Simulation summary

compound & space group & system & theory & result & experiment \\
\hline
LiBaSb & P63/mmc & element: Ba & r2SCAN+rVV10, harmonic & lowest Γ-point optical phonon frequency (r2SCAN, negative if imaginary) 66 cm^-1; r2SCAN maximum zone-center phonon frequency without the nonanalytic correction 332 cm^-1; ω_min at cell-doubling q-points (r2SCAN, negative if imaginary) 36 cm^-1; softest unstable phonon frequency calculated with the r2SCAN functional (negative, or 0 if there is none) 0 cm^-1; highest frequency in the r²SCAN phonon dispersion 348 cm^-1; avg. phonon freq. (DFT, r2SCAN) 153 cm^-1 & - \\
NaTl2FeF6 & Fm-3m & - & r2SCAN+U & density ρ 6.60 g cm⁻³; decomposition energy ΔEd (compound minus competing phases) -52 meV per atom & - \\
Se2 Te1 & #12 & - & r2SCAN+D4 & energy per unit area required to peel a layer from the bulk 16.7 meV/Å^2 & - \\
Cu3 K1 Pt2 & #191 & - & r2SCAN meta-GGA & G 41 GPa; modulus of elasticity in tension 107 GPa & - \\
Na1 Nb1 O2 & #194 & - & HSE06 hybrid DFT & total magnetic moment per atom 0.0 μB/atom & - \\
Cd1 Cu1 F7 Na2 & #74 & - & HSE06 hybrid DFT & calculated lowest direct bandgap 3.00 eV; density ρ 4.00 g cm⁻³ & - \\
Co3 Cs2 Se4 & #72 & - & r2SCAN meta-GGA & maximum on-site magnetic moment 2.31 μ_B; magnetization 0.00 T; energy advantage of parallel spin alignment over the best alternative arrangement -146 meV per magnetic atom & - \\
Ac3Pt5Si & P-62m & - & r2SCAN with spin-orbit coupling & r2SCAN mean spin splitting at EF 65 meV & - \\
Cl1 Ge1 I1 & #156 & - & HSE06 hybrid DFT & calculated lowest direct bandgap 3.23 eV & - \\
Ga1 Ge2 Y2 & #71 & - & r2SCAN meta-GGA & volume per atom 22 Å^3/atom & - \\
Bi5 Cu4 S10 & #12 & - & r2SCAN meta-GGA & volume per atom 22 Å^3/atom & volume = 22.17 Å³/atom (diffraction) \\
ThNi2Al3 & P6/mmm & - & r2SCAN meta-GGA & density ρ 7.28 g cm⁻³; decomposition energy ΔEd (compound minus competing phases) -39 meV per atom; cohesive energy of the solid 5.00 eV/atom; total density of states (TDOS) at EF 0.41 per eV per atom & - \\
Ba4 F6 H2 Pd1 & #139 & - & r2SCAN+rVV10 & total magnetic moment per atom 0.0 μB/atom & - \\
NbIBr2Cl & Immm & - & r2SCAN+rVV10 & formation energy from the elements -1.1 eV/atom & - \\
Br1 Cl4 Rb1 & #140 & - & r2SCAN+rVV10 & formation energy from the elements -0.8 eV/atom & - \\
K4Mn2SnAs4 & I-42m & - & r2SCAN+rVV10 & density ρ 3.70 g cm⁻³; cohesive energy of the solid 2.92 eV/atom & - \\